Computed values

According to hybrid DFT (HSE06), H incorporated on the O sublattice (H_O) in Sc3SnO [Pm-3m, cubic] (sublattice concentration 1/8) has a substitution energy of 4.2 eV.
At the HSEsol level, the (101) surface of Pd3Cu2 [P4/mmm, tetragonal] (film thickness 10.8 Å) shows a work function of 4.9 eV.
At the SOGGA11 level, Cr incorporated on the Ti sublattice (Cr_Ti) in MgAgAs-type TiPtGe (25% Cr-doped) shows a net spin moment of the cell of 2 μB and a largest spin moment on one atom of 2.590 μB.
According to DFT (PBEsol), the (110) surface of Ni2AuCu [P4mm, tetragonal] (film thickness 5.7 Å) has a net moment of 0.3 μB/atom.
According to HSEsol, the (001) surface of Mn4CuS8 [F-43m, cubic] (film thickness 13.8 Å) (remark: not the ground state) has a calculated band gap of 0.0 eV.
According to BEEF-vdW, Hf5Zr2C7 [I4/mmm, tetragonal] has a density of states within about 0.4 eV of the Fermi level of 0.148 states/eV per atom.
At the DFT (r2SCAN) level, the (11-20) surface of Zr4CN3 [P-3m1, trigonal] (film thickness 6.4 Å) shows a work function of 3.6 eV.
At the DFT (r2SCAN) level, La4Y2Sb3P [Amm2, orthorhombic] shows a volume of 30 Å³/atom.
At the DFT (PBEsol) level, TiNb2Si6 [C222, orthorhombic] shows a bulk modulus of 177 GPa.
At the DFT (PBEsol) level, Mg2HgZnS4 [P3m1] shows a volume of 22 Å³/atom.
In the lab, undoped SbTaO4 (phase not stated) shows a band gap of 3.7 eV (powder). At the LAK level, N substituting for O (2-fold site) in SbTaO4 [Pnna] (3.12% N) (remark: doubtful) shows a calculated widest gap near the Fermi level of 1.839 eV.
At the DFT (PBEsol) level, the (010) surface of Zr2Ti3Si4 [P21/c, monoclinic] (film thickness 13.5 Å) shows a density of states within about 0.2 eV of the Fermi level of 0.751 states/eV per atom.
According to r2SCAN+D3(BJ), a freestanding sheet of CdSn5O6 [Pm, monoclinic] (number of layers: 2) (remark: doubtful) has an ionization energy of 4.0 eV.
According to r2SCAN+D3(BJ), a neutral vacant Ta site (Va_Ta) in TaMoS4 [P1, triclinic] (36-atom supercell) has a density of states within about 0.4 eV of the Fermi level of 0.473 states/eV per atom.
At the hybrid DFT (HSE06) level, CaPb2Br6 [C2/m, monoclinic] shows a calculated smallest direct gap of 4.306 eV and a hole mass (harmonic mean over directions) of 1.525 m_e.
According to DFT (r2SCAN), Mg incorporated on the Sc sublattice (Mg_Sc) (14-fold site) in Sc2Pd [Fd-3m, cubic] (sublattice concentration 1/16) has a lattice constant a of 12.43 Å, a mean distance from the doped site to its 2 nearest neighbours of 2.907 Å and a change in volume per atom of -0.415 %.
According to DFT (r2SCAN), a neutral Li interstitial in Mg2Cd3Se2Te3 [Cm] (30-atom cell) has a largest shift of a host atom of 0.247 Å.
According to hybrid DFT (HSE06), RbGaP [C2/m, monoclinic] has an energy of formation of -0.4 eV/atom.
At the DFT (PBEsol) level, Ni incorporated on the Pd sublattice (Ni_Pd) in CaPdPtGe2 [I-4m2, tetragonal] (sublattice concentration 1/5) shows a substitution energy of 0.4 eV.
At the RS-DDH level, Au incorporated on the Cd sublattice (Au_Cd) in CdInPS [R3m, rhombohedral] (sublattice concentration 1/7) shows a largest spin moment on one atom of 0.087 μB.
At the r2SCAN+D3(BJ)-ATM level, C incorporated on the N sublattice (C_N) (next to 4 In and 2 Sc) in Sc3In2AlN6 [P2/m, monoclinic] (8.33% C-doped) shows a net spin moment of the cell of 1 μB and a largest spin moment on one atom of 0.446 μB.
According to r2SCAN+rVV10, the (100) surface of La2GeS5 [Pbam, orthorhombic] (film thickness 7.7 Å) has an electron affinity of 5.4 eV.
According to DFT (r2SCAN), a neutral vacant C site (Va_C) in Si4C [C2/m, monoclinic] (30-atom supercell) has a mean outward shift of the defect site's first shell of neighbours of -0.239 Å and a largest shift of a host atom of 1.561 Å.
At the DFT (r2SCAN) level, Pt incorporated on the Ag sublattice (Pt_Ag) in silver tetracyanoborate (AgBC4N4) [P-43m, cubic] (sublattice concentration 1/4) shows a substitution energy of 1.5 eV.
At the BEEF-vdW level, Ru2IrCuAl2 [P4/mmm, tetragonal] (remark: without LO-TO splitting) shows a top optical phonon of 371 cm-1.
According to BEEF-vdW, MgPdAu6 [I4/mmm, tetragonal] has a calculated band gap of 0.0 eV.
At the HSEsol level, a (001) thin film of gallium(II) bromide (GaBr2) (thickness ~10 Å, I replacing the outermost Br atoms) shows a calculated smallest direct gap of 3.646 eV.
According to HISS, TaMoFe4 [P-3m1] has a density of states within about 0.4 eV of the Fermi level of 0.370 states/eV per atom, a spin polarisation near the Fermi level of 33.41 % and a largest spin moment on one atom of 3.041 μB.
According to DFT (PBEsol), a neutral vacant Sn site (Va_Sn) (6-fold site) in KNaSn2Cl6 [R3, rhombohedral] (40-atom supercell) has a mean outward shift of the defect site's first shell of neighbours of 0.075 Å and a largest shift of a host atom of 1.144 Å.
At the MACE-MPA-0 (machine-learned potential) level, La incorporated on the Hf sublattice (La_Hf) in HfNi2Si2 [I4/mmm, tetragonal] (sublattice concentration 1/5) shows a substitution energy of 0.5 eV.
In the lab, Cu2ZnGeS2Se2 (alloy, I-4) shows a band gap of 1.69 eV (film, external quantum efficiency edge). According to hybrid DFT (HSE06), a neutral vacant S site (Va_S) in Cu2ZnGeS2Se2 [Fmm2, orthorhombic] (32-atom supercell) has a calculated widest gap near the Fermi level of 1.087 eV and a calculated gap between filled and empty levels of 1.087 eV.
At the MACE-MPA-0 (machine-learned potential) level, K2Pb2AsSb [P3m1, trigonal] (remark: without LO-TO splitting) shows a top optical phonon of 135 cm-1.